First-principles data

hybrid DFT (HSE06) run on LaYSc₂O₆ [Cm] finished: computed Eg^dir = 5.012 eV
DFT-PBEsol run on Zn3NiTiSiO8 [R3m] finished: incompressibility = 192 GPa
PBE+D3(BJ) run on beta-gallium monosulfide [P6₃/mmc], 2D form, 3-layer finished: me* = 0.51 m_e
revTPSS run on MoW2N3 [R32] finished: average DOS within approximately ±0.4 eV of the Fermi level = 0.548 states/eV per atom
DFT-PBEsol run on aluminium trichloride, 2D form finished: E_vac − E_VBM = 7.95 eV
rSCAN run on Al4AsPSb2 [Pm] (remark: doubtful: it includes the strain energy of another functional's geometry) finished: ΔE_mix vs. Pmn21 Al₂AsSb and Pmn21 Al₂PSb = 1.544 meV/atom
MACE-MPA-0 (machine-learned potential) run on BiSbSTe₂ [Cm] finished: incompressibility = 9 GPa
PW91 run on Ni2Cu3 [C2/m], (001) surface, 15.9 Å film (remark: doubtful: it includes the strain energy of another functional's geometry) finished: surface energy γ = 2.47 J/m2
DFT-PBE run on Zn2HfGeO6 [R3] finished: lattice parameter along the a axis = 5.198 Å, c = 13.93 Å, density ρ = 7.304 g/cm3, average nearest-neighbor distance ⟨dNN⟩ = 1.958 Å, mean nearest-neighbour (NN) distance of zinc for a coordination number of 3 = 2.005 Å
PET-MAD-S 1.6 (machine-learned potential) run on In₅P₃As₂ [R3m] finished: cell volume per atom = 26.8 Å³/atom
DFT-PBEsol run on (010) Sc₃AlN₄ surface [C2/m], 7.7-Å-thick slab finished: surface energy γ = 2.88 J/m2
PBE+D3(BJ) run on alpha-cristobalite SiO2 [P43212], (001) surface, 7.0 Å film finished: computed Eg^dir = 3.547 eV; vs observed: bulk SiO2 (P42/mnm): optical gap 8.75 eV (single crystal, 290 K, optical absorption threshold)